| compound | space group | system | theory | remark | atomic volume [A^3/atom] | measured |
|---|---|---|---|---|---|---|
| NbMoS$_4$ | P$\bar{6}$m2 | ε_[11$\bar{2}$0] = +0.75%, uniaxial | PBE+D3(BJ) | - | 18.0 | - |
| VTaO4 | Cmmm | +1.2% uniaxial strain along [001] | PET-OMat-S (machine-learned potential) | - | 11.6 | - |
| ordered Ga$_{0.5}$Al$_{0.5}$P | P$\bar{4}$m2 | - | MACE-MPA-0 (machine-learned potential) | - | 20.8 | - |
| Zr2Rh4AlSb | R-3m | -1% biaxial strain in the (0001) plane | PBEsol | - | 16.1 | - |
| γ-Li$_3$PS$_4$ | - | - | r2SCAN | - | 19.7 | - |
| Hf$_2$Au$_3$Al$_3$ | Amm2 | - | SevenNet-0 (machine-learned potential) | - | 17.7 | - |
| Mg3CdO4 | Cm | - | MACE-MPA-0 (machine-learned potential) | - | 12.5 | - |
| Hf2Ag | I4/mmm | +1.5% biaxial strain in the (001) plane | CHGNet 0.3.0 (machine-learned potential) | doubtful: it relaxed to a cell whose proportions differ from the given one's by over 8% | 20.6 | - |
| 2H-WSe$_2$ | - | - | optB88-vdW | - | 21.3 | volume 20.15 Å³/atom (diffraction) |
| ordered In$_{0.25}$Al$_{0.75}$N | P3m1 | (0001) plane strained biaxially by -1.5% | PBEsol | - | 11.4 | - |
| ordered Ge$_{0.5}$Si$_{0.5}$O$_2$ | Pc | ε_[010] = +1.5%, uniaxial | CHGNet 0.3.0+D3(BJ) (machine-learned potential) | - | 14.5 | - |
| h-ScN | - | - | LAK | - | 13.8 | ScN (Fm-3m): volume 10.94 Å³/atom (diffraction) |